crystal & space group & case & method & remark & calculated band gap [eV] & measured \\
\hline
LiGaO$_2$ (lithium gallate) & I4$_1$/amd & - & GW (G₀W₀@r2SCAN) & - & 5.82 & LiGaO2 (Pna21): optical gap 5.6 eV (at an unstated temperature, on a sample made by ion exchange) \\
Sc2SSeH2 & P-3m1 & - & HISS+SOC & - & 2.11 & - \\
GaAl$_3$N$_3$As & Cm & at a pressure of 4 GPa & LAK & - & 0.00 & - \\
MgZn2Hg3Se4Te2 & Cm & - & r2SCAN+D3(BJ) & - & 0.70 & - \\
Ta2ZrWC2 & P3m1 & - & MS-B86bl & - & 0.00 & - \\
GaS & R-3m & -1% uniaxial strain along [11-20] & HSE06+D3(BJ) & - & 2.41 & GaS (3-layer polytype, R-3m): band gap 2.55 eV (film, room-temperature photoluminescence) \\
Sn$_2$Ge$_5$C & Cmm2 & (100) plane strained biaxially by -0.8% & hybrid DFT (HSE06) & - & 0.00 & - \\
LaIBr$_2$ & Cmc2$_1$ & -1% strain applied along the [100] axis & rVV10 & - & 2.38 & - \\
Ba$_2$Al$_3$Si & P$\bar{6}$m2 & - & AM05 & - & 0.00 & - \\
SrPd & Cmcm & - & DFT-PBEsol & - & 0.00 & - \\
AsSCl & P2$_1$/m & - & HSE06+D3(BJ) & - & 1.73 & - \\
SnHgS$_2$ & R$\bar{3}$m & - & DFT (LDA) & doubtful: it relaxed to a cell whose proportions differ from the given one's by over 8% & 0.00 & - \\
HfPtTi2S8 & P3m1 & - & LC-ωPBE & - & 5.29 & - \\
Nb$_6$PtGa & Pm$\bar{3}$ & - & OFR2 & - & 0.00 & - \\
InZnGaAl2 & I4mm & - & hybrid DFT (HSE06) & - & 0.00 & - \\
AgAlS$_2$ (silver aluminum sulfide) & R$\bar{3}$m & - & TASK & - & 2.86 & AgAlS2 (chalcopyrite, I-42d): band gap 3.13 eV \\